formula	space group	functional	remark	volume [Å³/atom]	measured
manganese metagermanate (MnGeO₃)	R32	DFT-HSE06	not the ground state	10.3	MnGeO3 (Pbca): volume = 12.20 Å³/atom (diffraction)